Simulation summary

DFT (PBE) predicts that C14 ZrAl2 (space group P6_3/mmc) (at a pressure of 4.5 GPa) has a volume of 17 Å³ per atom.
HSE06@PBE gives triclinic Sn3SeO6 (space group P-1) a computed E_gap of 2.6 eV.
vdW-DF-cx predicts that monoclinic PdPt3Ge2Si2 (space group Pm) has a DOS within ~0.2 eV of E_F of 0.255 states/eV per atom.
In experiments on unstrained C (Fd-3m), the volume is 5.67 Å³/atom (323 K, diffraction). PET-OMat-S (machine-learned potential) predicts that 4H diamond (C) (space group P63/mmc) (+0.8% uniaxial strain along [0001]) has a volume of 6 Å³ per atom.